- orthorhombic CoPdSi₂ (Pmc2₁), fixed PtPdSi₂ cell: GGA-PBE DOS within ~0.2 eV of EF 0.360 states/eV per atom
- WMo3S6Se2 (Cm): PBE+D3(BJ) (remark: doubtful) electron effective mass m* 0.55 mₑ
- orthorhombic Mn₃CoNi₈ (Pmmm): PET-OMat-S (machine-learned potential) bulk modulus B 172 GPa
- hexagonal gallium phosphide (GaP) (P6₃mc), at 10 GPa: r2SCAN+D4 (remark: without LO-TO splitting) ω_max(Γ) 427 cm^-1; vs lab value: GaP (F-43m) at ambient pressure: highest zone-centre phonon 364.2 cm⁻¹ (far-infrared ellipsometry)
- SnSi2C3 (I-4m2), +2.4% biaxial strain in the (001) plane: HSE06@PBE calculated minimum direct energy gap 2.598 eV
- Sc2YN3 (I4/mmm): GGA-PBEsol DOS within ~0.2 eV of EF 0.026 states/eV per atom
- monoclinic BiSbTe₃ (Cm), Cm chemical order, 41% hetero-pairs: LAK (remark: doubtful: it includes the strain energy of another functional's geometry) formation energy 0.0 eV per atom
- cubic Al₃InP₄ (P4̄3m), (001) in-plane biaxial strain of +0.5%: SevenNet-l3i5 (machine-learned potential) (remark: without LO-TO splitting) ω_max(Γ) 390 cm^-1
- rhombohedral Co₄GeSi₃ (R3), (0001) in-plane biaxial strain of -1.5%: GGA-PBEsol average volume per atom 11 Å³/atom
- hexagonal LaAl₃C₃ (P6₃/mmc), (0001) in-plane biaxial strain of +2.4%: SevenNet-0 (machine-learned potential) strain energy 12.73 meV atom⁻¹, avg. in-plane stress (+ = tension) 6.133 GPa
- Tl2TeCl6 (Fm-3m): GGA-PBEsol average volume per atom 28 Å³/atom; vs lab value: volume 28.68 Å³/atom (diffraction)
- trigonal In₃AlGa₂P₃As₃ (P31c): GFN1-xTB (tight binding) average volume per atom 24 Å³/atom